{"compound": "Mg2Pd4AuBi", "space_group": "R-3m", "system": "(11-20) surface, 9.1 Å film", "method": "DFT (r2SCAN)", "surface energy [J/m2]": 0.9}
{"compound": "Cd3Zn2S2Te3", "space_group": "R3m", "method": "hybrid DFT (HSE06)", "calculated band gap [eV]": 0.8}
{"compound": "Cs2 H6 Na1 Sc1", "space_group": "Fm-3m", "system": "(110) facet, film thickness 9.4 Å", "method": "WC", "electron affinity [eV]": 2.3}
{"compound": "Mg1 Ni2 Zr1", "space_group": "Amm2", "system": "(010) facet, film thickness 8.4 Å", "method": "hybrid DFT (HSE06)", "remark": "doubtful: it includes the strain energy of another functional's geometry", "surface energy [J/m2]": 1.7}
{"compound": "tetragonal Cu2CdGeSe4", "method": "r2SCAN0", "remark": "doubtful", "calculated widest gap near the Fermi level [eV]": 1.639, "experiment": "band gap = 1.29 eV (300 K)"}
{"compound": "Bi1 O3 Sc1", "space_group": "P2_1/c", "system": "(001) facet, film thickness 11.3 Å", "method": "hybrid DFT (HSE06)", "electron affinity [eV]": 2.0}
{"compound": "Pd1 Pt2 Sb2", "space_group": "R-3m", "system": "gallium replacing antimony, substitution level 1/14", "method": "DFT (r2SCAN)", "lattice constant a [Å]": 4.004, "lattice constant c [Å]": 21.36, "mean distance from the doped site to its 6 nearest neighbours [Å]": 2.592, "change in volume per atom [%]": -0.947}
{"compound": "F6 Pd1 Sb1", "space_group": "Fm-3m", "method": "PET-MAD-S 1.6 (machine-learned potential)", "formation energy [eV/atom]": -2.0}